Simulation summary

crystal  symmetry  system  method  result  measured
Fe5Al6  I4/mmm, No. 139  -  DFT-r2SCAN  formation energy -0.20 eV atom⁻¹  -
Fe3Ge  Fm-3m, No. 225  -  DFT-r2SCAN  average volume per atom 11.9 A^3/atom  Fe3Ge (P63/mmc): volume = 12.21 Å³/atom (diffraction)
Li2SrAl2Ge2  R-3m, No. 166  -  DFT-r2SCAN  formation energy -0.47 eV atom⁻¹  -
Ge(TeO3)2  P2_1/c, No. 14  -  HSEsol  magnetic moment per atom 0.00 μB per atom  -
stannite CuZn2InS4  -  -  PBEsol, with HSE06's band energies  share of electron resistivity from LA and TA phonon scattering (nearest 5%) 0.00 %; electron momentum relaxation time 74 fs; best-axis electron mobility from a full-matrix-element calculation 680 cm2/V·s; magnitude of the Seebeck coefficient at an electron concentration of 10¹⁸ cm⁻³ in that model 240 uV/K; DOS effective mass m*d of electrons with HSE06 band energies 0.19 m₀; basal-plane electron mobility (tetragonal, trigonal or hexagonal crystal) 680 cm2/V·s  -
ZrSnSe4  Imm2, No. 44  -  derived from AMSET without the carriers' screening of phonons (r2SCAN's bands fitted to HSE06's, with spin-orbit coupling), and from the phonons' Boltzmann equation (r2SCAN+rVV10)  n-type zT_max at 900 K with κ_lat extrapolated from 300 K 1.405  -
alpha-scandium oxide hydroxide  -  -  DFT-r2SCAN  formation energy -2.82 eV atom⁻¹  ScO(OH) (orthorhombic): formation enthalpy = -1093.3 kJ/mol (298 K)
Y11Ag4In9  Cmmm, No. 65  -  DFT-r2SCAN  magnetic moment per atom 0.00 μB per atom  -
TaNbB  Cmcm, No. 63  (010) surface  r2SCAN+rVV10  surface energy γ 3.58 J/m2  -
beta-digallium triselenide  -  -  DFT-r2SCAN  average volume per atom 25.2 A^3/atom  volume = 24.56 Å³/atom (diffraction)
NbBr2Cl2  Immm, No. 71  -  HSE06+D3  computed lowest direct bandgap 2.04 eV; mass per unit volume 4.15 g/cm3; energy relative to the most stable decomposition products -11 meV/atom  -
dinickel boride (Ni2B)  I4/mcm, No. 140  (321) surface, NSP calculation  DFT-r2SCAN  surface energy γ 2.55 J/m2  -
HfSnO4  Pmma, No. 51  bands: hse06, direction: fastest, kelvin: 300, field: 300, length: 50  ensemble Monte Carlo (on r2SCAN's valleys corrected by HSE06)  maximum of the electron velocity–field curve 2.28 10⁷ cm/s; applied field needed to bring electrons to 90% of their highest drift velocity 470 kV/cm; field E_peak of maximum electron drift velocity 670 kV/cm; electron velocity roll-off from the peak field Ep to 2E_p 26 %; electron drift velocity under an applied field of 300 kV/cm 1.65 10⁷ cm/s; average electron energy at 300 kV/cm 0.088 eV  -
AlTa2O6  Cmmm  temperature: 300  DFT-r2SCAN  lattice thermal conductivity along the c axis at 300 K (BTE, r2SCAN) 11.74 W/m-K  -
α-zinc diphosphide  P4_32_12, No. 96  -  first-order quasi-harmonic phonons in HSE06 (with r2SCAN's k-mesh correction)  HSE06 equilibrium volume at 300 K with phonon contributions 20.16 A^3/atom; fraction of the positive expansion contribution compensated by NTE modes (mode Grüneisen parameter γi < 0) at 300 K, calculated with HSE06 1 %  volume = 19.82 Å³/atom (diffraction)
BaPb  Cmcm, No. 63  (010) surface  DFT-r2SCAN  E_vac − EF 1.92 eV  -